{"compound": "NaLiV2O6", "space_group": "R3, No. 146", "method": "r²SCAN", "average volume per atom [A^3/atom]": 10.2, "lab value": "NaLiV2O6 (C2/c): volume = 13.27 Å³/atom (diffraction)"}
{"compound": "Li2CoH4", "space_group": "I4/mmm", "method": "r²SCAN", "average volume per atom [A^3/atom]": 7.1}
{"compound": "ThMgH6", "space_group": "R-3m, No. 166", "method": "r2SCAN+rVV10", "average volume per atom [A^3/atom]": 9.5}
{"compound": "Sc2Nb6C7", "space_group": "P4332", "system": "no spin", "method": "r²SCAN", "average volume per atom [A^3/atom]": 12.3}
{"compound": "Bi8GaB23S48", "space_group": "P1, No. 1", "method": "r²SCAN", "average volume per atom [A^3/atom]": 24.9}
{"compound": "Li3VS4", "space_group": "P-43m, No. 215", "method": "r2SCAN+rVV10", "average volume per atom [A^3/atom]": 25.3}
{"compound": "ZrNi4P2", "space_group": "P4_2/mnm, No. 136", "method": "r2SCAN+rVV10", "average volume per atom [A^3/atom]": 11.9}
{"compound": "Sr2CuAsF2", "space_group": "P6_3/mmc, No. 194", "method": "r²SCAN", "average volume per atom [A^3/atom]": 19.4}
{"compound": "YbRh6Si4", "space_group": "P-6m2", "method": "r²SCAN", "average volume per atom [A^3/atom]": 14.3}
{"compound": "Li4P2O7", "space_group": "P-1, No. 2", "method": "r²SCAN", "average volume per atom [A^3/atom]": 10.9, "lab value": "Li4P2O7 (P21/c): volume = 10.96 Å³/atom (diffraction)"}
{"compound": "Na3TaO4", "space_group": "C2/c, No. 15", "method": "r2SCAN+rVV10", "average volume per atom [A^3/atom]": 11.8}
{"compound": "MoMnRh2", "space_group": "I4/mmm", "method": "r²SCAN", "average volume per atom [A^3/atom]": 14.1}